How well do first-principles methods describe C10H6N2O4S2 (P21/c)?

Volume: calculated: r2SCAN+rVV10 10.97 Å³/atom | expt.: 11.78 Å³/atom (293 K, diffraction)